{"compound": "BiSbTe3", "space_group": "R3m", "method": "r2SCAN", "cell volume per atom [Å³ per atom]": 33.2}
{"compound": "Ge2SSe", "space_group": "Pmn2_1", "system": "under biaxial strain of -1.5% in the (010) plane", "method": "rev-vdW-DF2", "remark": "doubtful", "hole effective mass mh* harmonically averaged over directions [m₀]": 0.383}
{"compound": "PbSiGe6", "space_group": "Amm2", "system": "+1.6% uniaxial strain parallel to [010]", "method": "PBE", "total energy per atom referenced to zero strain [meV atom⁻¹]": 1.565, "uniaxial stress (+ tensile, − compressive) [GPa]": 1.302}
{"compound": "tetragonal FeTe", "space_group": "P4/nmm", "method": "rVV10", "unit-cell parameter a [Å]": 3.661, "lattice parameter c [Å]": 6.666, "density [g cm⁻³]": 6.820, "mean NN distance [Å]": 2.597, "observed": "a = 3.826, c = 6.292 Å (powder XRD), density = 6.8 g/cm³"}
{"compound": "wurtzite MgO", "space_group": "P63mc", "method": "r2SCAN", "Hill-averaged shear modulus GH [GPa]": 47.41, "aggregate Young's modulus Y (VRH) [GPa]": 126.2, "elastic stiffness constant C11 [GPa]": 209.7, "elastic stiffness constant C12 [GPa]": 109.9, "elastic stiffness constant C13 [GPa]": 103.7, "observed": "MgO (Fm-3m): Young's modulus = 332 GPa (Kodak Irtran 5); MgO (periclase, Fm-3m): shear modulus = 130.3 GPa (298 K)"}
{"compound": "Mg2PbZnTe4", "space_group": "R3m", "method": "r2SCAN", "remark": "doubtful: it includes the strain energy of another functional's geometry", "E_f [eV/atom]": -0.70}
{"compound": "AlN", "system": "under biaxial strain of -0.5% in the (10-10) plane", "method": "revPBE+D3(BJ)", "electron effective mass [m₀]": 0.33}
{"compound": "LiI", "space_group": "Fm-3m", "method": "HSE06@PBE", "theoretical VBM–CBM gap [eV]": 5.25, "observed": "band gap = 6.1 eV (NaCl structure)"}
{"compound": "ZrGa2-type TiAl2", "system": "+2.25% uniaxial strain parallel to [001]", "method": "PBE", "remark": "without LO-TO splitting", "top zone-centre optical mode [1/cm]": 342}
{"compound": "RhCuAl2", "space_group": "P4/mmm", "method": "PBEsol", "cell volume per atom [Å³ per atom]": 13.2}
{"compound": "Ga2BP3", "space_group": "Imm2", "method": "HSE06@PBE", "theoretical smallest valence-to-conduction band gap at the same k-point [eV]": 1.907}
{"compound": "GaScO3", "space_group": "R-3c", "system": "cell parameters taken from InScO3", "method": "r2SCANh", "theoretical smallest valence-to-conduction band gap at the same k-point [eV]": 3.843}
{"compound": "Mg2GaVP4", "space_group": "I-4", "system": "under biaxial strain of +1% in the (100) plane", "method": "r2SCAN", "lowest q = 0 optical phonon frequency ν_opt (minus sign if imaginary) [1/cm]": 97.34}
{"compound": "H2O", "space_group": "Cmc2_1", "method": "HSE06@PBE", "theoretical smallest valence-to-conduction band gap at the same k-point [eV]": 7.684, "observed": "H2O (ice, P63/mmc): optical gap = 7.4 eV (ultraviolet absorption edge)"}
{"compound": "SnSiO4", "space_group": "Fmmm", "system": "at 6 GPa", "method": "PBE", "remark": "doubtful", "unit-cell parameter a [Å]": 5.537}
{"compound": "Y2InN3", "space_group": "P-3m1", "method": "PBEsol", "Hill-averaged shear modulus GH [GPa]": 96.06, "aggregate Young's modulus Y (VRH) [GPa]": 242.9, "elastic stiffness constant C11 [GPa]": 328.0, "elastic stiffness constant C12 [GPa]": 105.2, "elastic stiffness constant C13 [GPa]": 92.55}
{"compound": "YInAlN3", "space_group": "P2_1", "method": "PBEsol", "theoretical smallest valence-to-conduction band gap at the same k-point [eV]": 2.192}
{"compound": "InGaAsSb", "space_group": "R3m", "system": "+2.4% biaxial strain in the (0001) plane", "method": "PBE", "unit-cell parameter a [Å]": 4.490, "lattice parameter c [Å]": 21.39, "density [g cm⁻³]": 5.085, "mean NN distance [Å]": 2.680, "d_min(Sb–first shell) [Å]": 2.690, "longest Sb bond length in the first coordination shell [Å]": 2.810}
{"compound": "LiCrTe2", "space_group": "P-3m1", "method": "PBEsol", "largest single-site spin moment (m_max) [μB]": 3.012, "observed": "ordered moment = 3.09 μB (for Cr, 1.8 K, neutron powder diffraction)"}
{"compound": "LaYSc2O6", "space_group": "I-42m", "system": "under biaxial strain of +1.5% in the (110) plane", "method": "rSCAN", "theoretical VBM–CBM gap [eV]": 3.52}
{"compound": "Ba2NbTiO6", "space_group": "P4/mmm", "system": "under biaxial strain of +2% in the (110) plane", "method": "LDA", "cell volume per atom [Å³ per atom]": 13.2}
{"compound": "PbCuO2", "space_group": "P4/nmm", "system": "under biaxial strain of -0.8% in the (001) plane", "method": "rev-vdW-DF2", "theoretical VBM–CBM gap [eV]": 0.00}
{"compound": "Cd8S3Se5", "space_group": "C2/m", "method": "r2SCAN", "Cd-site bond length averaged over the 6 nearest neighbours [Å]": 2.805}
{"compound": "wurtzite InN", "space_group": "P63mc", "system": "+2.4% biaxial strain in the (0001) plane", "method": "PBE", "strain component in the direction normal to (0001) [%]": -1.764}